compound & symmetry & system & functional & remark & result & experiment \\
\hline
BaPtIrGe₂ & I4̄m2 & - & DFT (PBEsol) & - & density of states within about 0.2 eV of the Fermi energy 0.429 states/eV per atom & - \\
Hf₂TaMn₃ & R3̄m & - & DFT (PBEsol) & - & frequency of the lowest Γ-point optical mode (negative values denote imaginary frequencies) 97.73 cm⁻¹ & - \\
AgScSe₂ & P3m1 & - & HSE06 hybrid DFT & - & heat of formation -1.30 eV atom⁻¹ & - \\
Mo₃RuIrPt & Amm2 & +1.2% strain applied along the [001] axis & DFT (PBEsol) & - & volume per atom 14.7 Å³/atom & - \\
Ca₃GeO & Imma & +0.75% strain applied along the [010] axis & r2SCAN meta-GGA & - & volume per atom 21.0 Å³/atom & unstrained Ca3GeO (Pm-3m): volume = 21.14 Å³/atom (diffraction) \\
AgAlGeO₄ & I4̄ & biaxially strained by +1.2% in the (001) plane & r2SCAN meta-GGA & - & strain energy per atom 1.047 meV atom⁻¹; ⟨σ∥⟩ (tension positive) 1.027 GPa & - \\
CaCu2Se2 & P-3m1 & - & HSE06 hybrid DFT & - & theoretical energy band gap 1.83 eV & - \\
PdTaF₆ & Fm3̄m & - & SOGGA & doubtful: the average over energy may be far from the value at the Fermi level itself, and can even change the other way & density of states within about 0.2 eV of the Fermi energy 1.006 states/eV per atom & - \\
GdTiO3 & P63/mmc & - & DFT (PBEsol) & - & density of states within about 0.2 eV of the Fermi energy 0.757 states/eV per atom; spin polarization near the Fermi level -62.13 %; maximum spin magnetic moment on a single atom 6.718 Bohr magnetons & - \\
AgInMnTe₂ & I4̄m2 & - & DFT (PBEsol) & - & heat of formation -0.06 eV atom⁻¹ & - \\
C10H7N3 & P-1 & - & optB88-vdW & doubtful: it includes the strain energy of another functional's geometry & heat of formation 0.05 eV atom⁻¹ & - \\
In₂Ga₂BAs₅ & Cm & -1% strain applied along the [100] axis & AM05 & - & theoretical energy band gap 0.29 eV & - \\